Computed values

| formula | space group | system | expt. | method | remark | result |
|---|---|---|---|---|---|---|
| V2Co | I4/mmm | (110) surface, slab: large | - | RPBE | - | E_ad of H using RPBE -0.66 eV; E_ad of S using RPBE -2.71 eV; difference in energy of adsorption (H minus S) at the GGA-RPBE level 2.05 eV |
| BaRh2Si9 | C2/c | - | - | r²SCAN | - | magnetization M 0.00 Bohr magnetons per atom |
| (100) Ca₈Ta₁₁SbO₃₈ surface | P2, no. 3 | - | - | r²SCAN | may be polar | E_surf 1.26 J m⁻² |
| (100) PbZrO₄ surface | P2/c, no. 13 | - | - | r²SCAN | - | E_surf 1.37 J m⁻² |
| YCuTe₂ | P3m1, no. 156 | neutral Cu-site vacancy, Cu-rich | - | r²SCAN | - | formation energy E_f -0.13 eV |
| monazite-type lanthanum orthoarsenate | - | - | - | r2SCAN+rVV10 | - | ρ 5.61 g/cm³; cohesive energy (E_coh) 5.75 eV atom⁻¹ |
| Fe₉Co₇ | Pm-3m, no. 221 | interstitial Ga atom | - | r²SCAN | with the framework broken | binding energy of a single interstitial Ga atom -5.94 eV |
| bismuth arsenide (BiAs) | R3m, no. 160 | - | - | r2SCAN+rVV10 | - | magnetization M 0.00 Bohr magnetons per atom |
| NaInS₂ | R-3m, no. 166 | - | - | HSE06+D3 | - | magnetization M 0.00 Bohr magnetons per atom |
| CaAsS₃ | P2₁/c, no. 14 | - | - | r2SCAN+rVV10 | - | E_f -1.03 eV atom⁻¹ |
| YHf₂N₃ | P-3m1, no. 164 | neutral N-site vacancy | - | r²SCAN | - | vacancy-induced change in total magnetic moment 0.00 μ_B |
| CuGaSeS | I212121 | (110) surface | - | band alignment (HSE06, as a correction to r2SCAN+rVV10) | - | minimum band offset relative to CdTe (HSE06) 0.07 eV; VBO for holes coming from CdTe (HSE06, most stable face) 0.07 eV; HSE06 conduction band offset relative to CdTe for the most stable surface 0.14 eV |
| Mg₂PN₃ | Cmc2₁, no. 36 | - | - | an optimally tuned hybrid (PBE-based) | - | theoretical energy difference ΔE_g between the smallest direct and fundamental band gaps using the optimally tuned (OT) hybrid 0.71 eV; tuned short-range exact-exchange mixing parameter 29.0 %; spread of the Wannier function used for tuning 1.32 Å² |
| Ra2HoNbO6 | Fm-3m | - | - | r²SCAN | 4f moments left out | magnetization M 0.00 Bohr magnetons per atom |
| K₂CaH₄ | I4/mmm, no. 139 | - | - | r²SCAN | - | cell volume per atom 19.5 Å^3/atom |
| rock-salt PbTe | Fm-3m | (311) surface | - | r2SCAN+rVV10 | - | E_surf 0.45 J m⁻² |
| La₃RuSn | Pm, no. 6 | - | - | r²SCAN | - | cell volume per atom 30.6 Å^3/atom |
| TlNiS | P21/c | - | - | r2SCAN+rVV10 | - | cell volume per atom 20.6 Å^3/atom |
| AgIn₃As₂Se₂ | P-4m2, no. 115 | - | - | HSE | - | theoretical band gap 0.45 eV |
| Cs2Sr3Cl8 | C2/m | - | - | r2SCAN+rVV10 | - | static ε_r 4.6 |
| Ba₈Pt₅ | R-3m, no. 166 | neutral Ba-site vacancy, Ba-rich | - | r²SCAN | - | formation energy E_f 2.19 eV |
| lithium scandium oxide (LiScO₂) | I4₁/amd, no. 141 | - | - | r2SCAN+rVV10 | - | theoretical direct band gap 4.50 eV |
| LiHf₄₈ | R32, no. 155 | nonmagnetic calculation | - | r²SCAN | - | theoretical band gap 0.00 eV |
| IrSi7O16 | C2 | - | - | r2SCAN0 | - | cell volume per atom 15.2 Å^3/atom |
| cubic columbium carbide | - | - | - | r2SCAN+rVV10 | - | E_surf for the lowest-energy termination of the most easily formed face 1.81 J m⁻²; work function ϕ of the energetically favoured termination of the easiest-to-form crystal face 3.72 eV |
| (131) GdPd₅ surface | Cmmm, no. 65 | - | - | r²SCAN | - | E_surf 1.40 J m⁻² |
| CaScPt2 | P4/mmm | - | - | r²SCAN | - | shear modulus of elasticity 39 GPa; tensile modulus 105 GPa |
| (130) Sr₈Ga₈O₁₉ surface | Cm, no. 8 | - | - | r²SCAN | may be polar | E_surf 1.22 J m⁻² |
| ErBi₂O₄Cl | P4/mmm, no. 123 | - | volume = 16.37 Å³/atom (diffraction) | HSE | - | cell volume per atom 16.5 Å^3/atom |
| Sr₂BiFeS₅ | Pnma, no. 62 | - | - | r2SCAN+rVV10 | - | ρ 4.59 g/cm³; decomposition energy (negative if stable) 18 meV/atom; cohesive energy (E_coh) 4.35 eV atom⁻¹ |
| thorium oxide selenide (ThOSe) | P4/nmm, no. 129 | - | volume = 18.88 Å³/atom (100 K, diffraction) | optB86b-vdW | - | cell volume per atom 19.0 Å^3/atom |
| In₄SbTe₃ | I4/mmm, no. 139 | - | - | r²SCAN | 94% if the elements aren't told apart | proportion of the equilibrium particle surface occupied by the dominant facet type 63 % |